{"formula": "Pd6PtRh", "sg": "P4/mmm", "case": "V_Rh[0], cell size N_atoms = 32", "xc": "r2SCAN+rVV10", "electronic density of states near the Fermi level (within about 0.4 eV) [states/eV per atom]": 1.606}
{"formula": "PtRhSr4", "sg": "C2/c", "xc": "PBEsol", "electronic density of states near the Fermi level (within about 0.4 eV) [states/eV per atom]": 0.462}
{"formula": "TiBiSe2", "sg": "P-6m2", "case": "(11-20) surface, 5.2 Å film", "xc": "SevenNet-l3i5 (machine-learned potential)", "surface formation energy [J/m2]": 0.53}
{"formula": "RhTa2Zr2", "sg": "I4/mmm", "case": "(110) surface plane, 4.7-Å-thick slab", "xc": "r2SCAN", "mean nearest-neighbour distance [Å]": 2.608, "vertical distance between the film's topmost and bottommost nuclei [Å]": 2.398, "minimum distance between any two atoms [Å]": 2.553}
{"formula": "AuBr4IK2", "sg": "C2/m", "xc": "HSE06", "formation energy [eV atom⁻¹]": -1.04}
{"formula": "K2O", "sg": "P-3m1", "xc": "HSE06", "V/N [Å³ per atom]": 31.0, "observed": "K2O (Fm-3m): volume 22.22 Å³/atom (diffraction)"}
{"formula": "Ti3WNi2", "sg": "P4/mmm", "xc": "PET-OMat-S (machine-learned potential)", "second-order elastic constant C44 [GPa]": 52.63, "Poisson's ratio (Voigt–Reuss–Hill average)": 0.354, "longitudinal sound velocity vl (polycrystalline) [km/s]": 5.144, "polycrystalline shear wave velocity [km/s]": 2.447, "Debye characteristic temperature from elastic data [K]": 336.3}
{"formula": "C6Ti3V2Zr", "sg": "C2/m", "case": "Fe_V, site fraction 1/6", "xc": "r2SCAN", "lattice parameter a [Å]": 10.15, "lattice parameter b [Å]": 3.068, "c [Å]": 8.692, "average of the 6 shortest interatomic distances from the doping site [Å]": 2.134, "change in cell volume per atom [%]": -0.109}